Computed values

Formula	Space group	Case	Theory	Remark	Result	lab value
CuAuBrI	Pmm2	-	GGA-PBEsol	-	calculated bandgap 0.00 eV	-
hexagonal close-packed Lu	-	uniaxial strain ∥ [0001]: -2.25%	r²SCAN	doubtful: the pseudopotential, basis or grid may have caused an error; without LO-TO splitting	highest-frequency Γ mode without LO–TO splitting 129 1/cm	-
SnSi3O8	C2/m	-	DFT-LDA	-	average nearest-neighbor distance at the 6-coordinate Sn site 2.005 Å	-
GaY3N4	P3m1	-	HSEsol	-	calculated smallest valence-to-conduction band gap at the same k-point 2.134 eV	-
V3Mn3Ga2N2	P-4m2	-1% biaxial strain in the (110) plane	GGA-PBE	-	density of states within about 0.2 eV of the Fermi energy 0.860 states/eV per atom; spin polarization near the Fermi level -3.04 %; largest on-site spin moment 1.809 Bohr magnetons; total energy per atom referenced to zero strain 2.466 meV atom⁻¹; average in-plane stress (tensile positive) -3.392 GPa	-
tetragonal rutile SnO₂	-	uniaxial strain ∥ [001]: +2%	rigid-ion Morse (force field)	without LO-TO splitting	highest-frequency Γ mode without LO–TO splitting 854 1/cm	unstrained SnO2 (rutile, P42/mnm): highest zone-centre phonon = 782 cm⁻¹ (single crystal, B2g)
WMoMnB₂	Cmmm	(001) in-plane biaxial strain of -1.5%	GGA-PBEsol	-	cell length a 7.992 Å; unit-cell edge length b 8.007 Å; unit-cell edge length c 3.189 Å; D_calc 11.60 g cm⁻³; mean nearest-neighbour distance 2.111 Å; minimum distance from Mo to its nearest neighbors 2.299 Å	-
AgLiTa₂O₆	Cmmm	-	r²SCAN	-	hole effective mass (harmonic mean over directions) 0.974 m_0	-
In₃Te₂S	I4/mmm	external pressure of 6 GPa	SCAN	-	calculated bandgap 0.00 eV	-
SnGe₂SiO₈	P2/m	(001) in-plane biaxial strain of +1%	MACE-MPA-0 (machine-learned potential)	-	mean atomic volume 10.1 Å³ per atom	-
InGaAlN₃	Cc	-	SevenNet-0+D3(BJ) (machine-learned potential)	-	formation enthalpy -0.72 eV atom⁻¹	-
GaAlO₃	R3c	(0001)-plane biaxial strain: +1%, cell clamped out of plane	HSE06@PBE	-	calculated smallest valence-to-conduction band gap at the same k-point 5.825 eV	GaAlO3 (alloy, R-3c): band gap = 6.45 eV (film, XPS energy-loss onset)
NbSSe	-	2D form, biaxial in-plane strain ε = +1.5%	DFT-LDA	-	density of states within about 0.2 eV of the Fermi energy 0.918 states/eV per atom; total energy per atom referenced to zero strain 6.215 meV atom⁻¹; average in-plane stress σ_2D (+ tensile, − compressive) 1.964 N/m	-
Ba₃TiO₅	I4/mcm	-	GGA-PBEsol	-	calculated smallest valence-to-conduction band gap at the same k-point 2.786 eV	-
1T-SnSSe	-	-	DFT-LDA	-	bulk modulus B_0 44 GPa	-
Ge₄S₂SeTe	Pm	(001) in-plane biaxial strain of +2%	rev-vdW-DF2	-	total energy per atom referenced to zero strain 4.703 meV atom⁻¹; average in-plane stress (tensile positive) 1.577 GPa	-
Al3Ta3N8	Pm	-	PET-OMat-S+D3(BJ) (machine-learned potential)	-	mean atomic volume 13.2 Å³ per atom	-
Ga₄Te₂SeS	P3m1	-	PBE+D3(BJ)	doubtful	D_calc 5.039 g cm⁻³	-
HfPd₂	I4/mmm	(001) in-plane biaxial strain of +2.4%	GGA-PBE	-	cell length a 3.510 Å; unit-cell edge length c 8.584 Å; D_calc 12.29 g cm⁻³; mean nearest-neighbour distance 2.804 Å; minimum distance from Pd to its nearest neighbors 2.784 Å; maximum distance from Pd to its first-shell neighbors 2.905 Å	unstrained HfPd2 (MoSi2 type, I4/mmm): a = 3.4 Å
CoNiGeSi	P21	-0.8% biaxial strain in the (001) plane	GGA-PBE	-	maximum distance from Ni to its first-shell neighbors 2.925 Å; lattice strain Δd/d_0 of the (001) planes 0.913 %	-
β-Nb₂N	-	(0001) in-plane biaxial strain of +1.2%	GGA-PBEsol	-	lattice strain Δd/d_0 of the (0001) planes -1.041 %	-
PbO	-	sheet	GGA-PBE	-	electron affinity (EA) 2.05 eV	-
NbWS3Se	P3m1	-1% biaxial strain in the (0001) plane	PBE+D3(BJ)	-	mean atomic volume 18.3 Å³ per atom	-
TiSnSe₄	-	2D form, biaxial in-plane strain ε = +1.5%	GGA-PBE	-	density of states within about 0.2 eV of the Fermi energy 0.212 states/eV per atom	-
Ti₂Hf₃Nb₂C₇	Imm2	-	GGA-PBEsol	-	cell length a 3.167 Å; unit-cell edge length b 4.482 Å; unit-cell edge length c 22.12 Å; D_calc 9.534 g cm⁻³; mean nearest-neighbour distance 2.213 Å; minimum distance from Ti to its nearest neighbors 2.164 Å	-
YAlO₃	R3̄c	-	MACE-MPA-0 (machine-learned potential)	-	ΔE relative to Pm3̄m -93.19 meV atom⁻¹	-
Li₅Cu₂Ni₅O₁₂	C2	-	PBE+U	-	magnetic moment per atom 0.29 μB/atom	-
HfGeSi₂O₈	Pmm2	-	r2SCAN+rVV10	-	formation enthalpy -2.52 eV atom⁻¹	-
Cu₂NiO₃	P4₂/mmc	-	PET-MAD-S 1.6 (machine-learned potential)	-	Voigt–Reuss–Hill shear modulus 34.68 GPa; Hill-averaged Young's modulus 97.40 GPa; second-order elastic constant C11 242.8 GPa; second-order elastic constant C12 78.70 GPa; second-order elastic constant C13 140.6 GPa; second-order elastic constant C33 410.5 GPa	-
B2 WMo	-	uniaxial strain ∥ [111]: -4.5%	GGA-PBE	-	density of states within about 0.2 eV of the Fermi energy 0.522 states/eV per atom; total energy per atom referenced to zero strain 39.13 meV atom⁻¹; uniaxial stress (tension positive) -18.18 GPa	-
Al₄SbP₃	P4̄3m	uniaxial strain ∥ [001]: +2%	GW (G₀W₀@PBE)	-	calculated smallest valence-to-conduction band gap at the same k-point 1.125 eV	-
MgSiO3	C2/m	+3% biaxial strain in the (100) plane	MACE-MPA-0 (machine-learned potential)	without LO-TO splitting	highest-frequency Γ mode without LO–TO splitting 968 1/cm	unstrained MgSiO3 (R-3): highest zone-centre phonon = 802 cm⁻¹ (powder, 293 K, Raman spectroscopy)